Simulation summary

## Ba3OP3Ta (space group Pnma)
HSE results
calculated band gap Eg: 1.75 eV

## AlAsSeZn (space group Pmm2)
HSE results
calculated band gap Eg: 1.91 eV

## O5Ti2Tl2 (space group C2/m)
HSE results
calculated band gap Eg: 3.36 eV

## beta-O3Te
HSE results
calculated band gap Eg: 2.62 eV
experimental value: band gap 3.25 eV (VF3-type rhombohedral (phase I, beta-O3Te), powder)